Computed values

Nb$_2$GaC MAX phase (uniaxial strain ∥ [0001]: +0.5%) was studied in r²SCAN+SOC, where its D(E) averaged from about 0.2 eV below to about 0.2 eV above E$_F$ equals 0.419 states/eV per atom, its E$_{strained}$ − E$_{unstrained}$ equals 0.192 meV per atom and its σ (uniaxial, tension positive) equals 0.988 GPa.

Within r²SCAN+rVV10, InSnCrH$_6$ (P-6m2, #187) is found to have a mean atomic volume of 11.3 Å³/atom.

Co2PtNiSi2 (P-4m2) was studied in OFR2, where its formation energy from the elements equals -0.41 eV atom⁻¹.

Within r2SCAN, LaKF$_4$ (P4/mmm, #123) is found to have a theoretical band-gap energy of 7.25 eV.

In the lab, unstrained Mn3Sn2 (Pnma) shows an ordered moment of 2.3 μB (powder, for Mn, neutron diffraction at low temperature). Mn$_3$Sn$_2$ (Pnma, #62) (-2.25% biaxial strain parallel to (001)) was studied in HSE12, where its D(E) averaged from about 0.4 eV below to about 0.4 eV above E$_F$ equals 0.289 states/eV per atom, its spin polarization around the Fermi energy equals -3.28 % and its largest on-site spin moment equals 4.411 μ_B.

Within r2SCAN, Rb$_4$PtAs$_2$ (R-3m, #166) (external pressure of 1.5 GPa) is found to have a mean atomic volume of 37.1 Å³/atom.

Within PBEsol, Cs$_2$PbF$_2$I$_4$ (I4/mmm, #139) is found to have a formation energy from the elements of -1.46 eV atom⁻¹.

Within HSE06, Ca2TiO4 (P4122) (+1.5% uniaxial strain along [001]) is found to have a cell parameter a of 6.531 Å, a unit cell dimension c of 8.934 Å, a ρ of 3.347 g/cc, a mean nearest-neighbor separation of 2.035 Å, a minimum distance from Ca to its nearest neighbors of 2.228 Å and a longest Ca–neighbour distance in the first coordination sphere of 2.373 Å.

FePdPtAu$_5$ (Pmm2, #25) was studied in PET-OMat-S (machine-learned potential) (remark: not the ground state), where its lowest q = 0 optical phonon frequency ν$_{opt}$ (minus sign if imaginary) equals 54.20 1/cm.

H$_2$CdF$_4$ (C2/m, #12) (external pressure of 2.5 GPa) was studied in DSH, where its theoretical minimum direct energy gap equals 10.53 eV.

Within HSE06+D3, FeN$_3$O$_3$Br (P6$_3$mc, #186) (remark: doubtful) is found to have a direction-averaged hole mass m$_h$ (harmonic mean) of 4.818 m_e.

In the lab, unstrained LiCrO2 (R-3m) shows a volume of 8.76 Å³/atom (diffraction). Within MACE-MPA-0 (machine-learned potential), layered LiCrO$_2$ (uniaxial strain ∥ [0001]: -0.8%) (remark: not the ground state) is found to have a mean atomic volume of 9.2 Å³/atom.

Within HSE06, TaW$_4$MoAs$_6$ (P3m1, #156) is found to have a D(E) averaged from about 0.4 eV below to about 0.4 eV above E$_F$ of 0.802 states/eV per atom.

CuInSn$_6$ (R-3, #148) was studied in optB88-vdW (remark: doubtful: it includes the strain energy of another functional's geometry), where its formation energy from the elements equals 0.08 eV atom⁻¹.

Sr2ScNbO6 (Fm-3m) was studied in LAK, where its mean atomic volume equals 13.8 Å³/atom.

MgHf$_2$Pt$_4$Zn (R-3m, #166) (uniaxial strain ∥ [0001]: -1.2%) was studied in r²SCAN+SOC, where its D(E) averaged from about 0.2 eV below to about 0.2 eV above E$_F$ equals 0.454 states/eV per atom, its E$_{strained}$ − E$_{unstrained}$ equals 1.355 meV per atom and its σ (uniaxial, tension positive) equals -2.312 GPa.

Ta$_3$Cu$_4$ (I4/mmm, #139) was studied in LDA, where its formation energy from the elements equals 0.08 eV atom⁻¹.

Within HSE06, MgAuSn$_2$ (Cmcm, #63) is found to have a D(E) averaged from about 0.2 eV below to about 0.2 eV above E$_F$ of 0.321 states/eV per atom.

Within r2SCAN, CeY$_3$Rh$_4$P$_4$ (C2, #5) (-1% biaxial strain parallel to (001)) is found to have an E$_{strained}$ − E$_{unstrained}$ of 2.611 meV per atom and a mean in-plane stress σ$_∥$ (positive = tensile) of -2.206 GPa.

In experiments on unstrained CdS (P63mc), the electron mass is 0.2 m_e (0 K). hexagonal CdS (+1% biaxial strain parallel to (10-10)) was studied in PBEsol, where its CBM effective mass equals 0.12 m_e.

VSnPtS$_6$ (P3m1, #156) was studied in rev-vdW-DF2, where its mean atomic volume equals 19.7 Å³/atom.

C$_8$H$_8$N$_2$S$_2$ (C2/c, #15) (external pressure of 3 GPa) was studied in r²SCAN+D3(BJ), where its mean atomic volume equals 9.2 Å³/atom.

C$_{32}$H$_{34}$N$_2$O$_2$Te$_2$ (P-1, #2) was studied in r²SCANh, where its theoretical minimum direct energy gap equals 1.334 eV.

Within HSEsol, Fe$_5$Co$_6$Ga (Cmmm, #65) (under +2.25% shear between [001] and [010]) is found to have a theoretical band-gap energy of 0.00 eV.